Computed values

As3Ga2In2Sb [P3m1, no. 156], at a pressure of 2 GPa; r2SCAN+D3(BJ)-ATM; V/N 26.0 A^3/atom
ScPt6In [P4/mmm]; BEEF-vdW; average DOS within approximately ±0.2 eV of the Fermi level 0.725 states/eV per atom
CuLuSn [P63/mmc, no. 194]; PET-OMAD-S (machine-learned potential); formation enthalpy -0.52 eV per atom
lithium aluminum diselenide [I-42d, no. 122]; r2SCAN; ρ_calc 3.435 g/cm³; mean NN distance 2.436 Å; cell parameter a 5.870 Å; c-axis length 10.77 Å; average distance from the Se site to its 4 nearest neighbors 2.476 Å
CHfN2Ti2 [I4/mmm, no. 139]; PET-OMAD-S (machine-learned potential); G_VRH 167.3 GPa; VRH Young's modulus 412.2 GPa; C11 463.3 GPa; C12 182.4 GPa; C13 103.4 GPa; C33 604.6 GPa
Cd3SnS2Te2 [P3m1], at 6 GPa; PET-MAD-S 1.6 (machine-learned potential) (remark: without LO-TO splitting); ω_max(Γ) 296 cm-1
aluminum orthoniobate [Pnc2, no. 30]; r2SCAN; frequency of the lowest Γ-point optical mode (negative values denote imaginary frequencies) 147.7 cm-1; average κL at 300 K 6.278 W/m-K; average κL at 300 K (isotopically pure) 6.280 W/m-K; vs measured: AlNbO4 (C2/m): thermal conductivity 2 W/(m K) (polycrystal, 90.6% dense, 298 K, laser flash with DSC heat capacity)
MoNbTaW [I4/mmm, no. 139]; r2SCAN; cell parameter a 4.555 Å; c-axis length 12.89 Å; ρ_calc 13.75 g/cm³; mean NN distance 2.785 Å; smallest first-neighbour distance of tungsten 2.789 Å; longest center-to-vertex distance in the W coordination polyhedron 2.799 Å; vs measured: MoNbTaW (bcc, Im-3m): density 13.75 g/cm³ (as-cast, near-equiatomic)
Sn2YZn [P4/nmm, no. 129]; PBEsol; V/N 22.4 A^3/atom
CuGeZr2 [P4/mmm, no. 123], at the lattice parameters of Ti2CuGe; HSE06 (remark: without LO-TO splitting); ω_max(Γ) 330 cm-1
In7PAs6 [R3m]; HISS+SOC; calculated VBM–CBM gap 0.80 eV
Al2As3In6P5 [Cm, no. 8]; PBEsol; V/N 25.0 A^3/atom
HgO [Pmmn]; HSE06; calculated VBM–CBM gap 1.61 eV; vs measured: HgO (Pnma): band gap 2.21 eV (300 K)
BiCsF6Zn [P312, no. 149], biaxially strained by -1.5% in the (10-10) plane; r2SCAN+D4; V/N 20.4 A^3/atom
famatinite Cu3SbS4 [I-42m]; PET-OMAD-S (machine-learned potential); average κL at 300 K 6.066 W/m-K; basal-plane (⊥ c) lattice thermal conductivity at T = 300 K 6.309 W/m-K; c-axis phonon thermal conductivity κph at T = 300 K 5.582 W/m-K; average κL at 300 K (isotopically pure) 6.113 W/m-K; vs measured: thermal conductivity 2.7 W/(m K) (300 K)
BeCs2P2Rb2 [R-3m, no. 166]; PET-OMAD-S (machine-learned potential); bulk elastic modulus 15 GPa
rocksalt lead monoselenide, biaxially strained by -1% in the (110) plane; GFN1-xTB (tight binding); strain energy per atom 2.885 meV/atom; avg. in-plane stress (+ = tension) -1.824 GPa
Ga2Al3P2Sb3 [R3m], at 6 GPa; PET-OMAD-S (machine-learned potential); frequency of the lowest Γ-point optical mode (negative values denote imaginary frequencies) 29.70 cm-1
Mg4S3Te [R3m, no. 160]; PBEsol; electron effective mass 0.23 mₑ
AlCuInLiSTe3 [P1, no. 1]; HSE06; formation enthalpy -0.71 eV per atom
Pd2Ta [Immm, no. 71], ε_[001] = -0.75%, uniaxial; PBEsol (remark: without LO-TO splitting); ω_max(Γ) 212 cm-1
Hf3Sn [Pm-3n]; r2SCAN; formation enthalpy -0.24 eV per atom
MgCd3Zn2Se6 [P3m1], +2.4% biaxial strain in the (11-20) plane; PBEsol; frequency of the lowest Γ-point optical mode (negative values denote imaginary frequencies) 22.63 cm-1
CaRhSi [P4/nmm, no. 129]; PBEsol; bulk elastic modulus 77 GPa
GaGeNb2Sb2 [P-4m2, no. 115]; r2SCAN-L; V/N 19.3 A^3/atom
antifluorite dilithium telluride [Fm-3m, no. 225], (001) biaxial strain, ε∥ = -1.5%, ε⊥ = 0; r2SCAN; calculated VBM–CBM gap 2.87 eV
CuHfSc [I4mm, no. 107]; PBEsol; formation enthalpy -0.10 eV per atom
TiVTa2C4 [P2/m]; r2SCAN; V/N 10.4 A^3/atom
AlGaPSb [R3m, no. 160]; PBEsol; V/N 24.3 A^3/atom
AlGa4N4P [Cm, no. 8]; PBEsol; formation enthalpy -0.58 eV per atom
BaKO6Sc2 [P4/mmm, no. 123]; MACE-MPA-0 (machine-learned potential); formation enthalpy -2.52 eV per atom
scheelite lutetium orthoniobate; r2SCAN+D3(BJ) (remark: doubtful: it includes the strain energy of another functional's geometry); formation enthalpy -3.45 eV per atom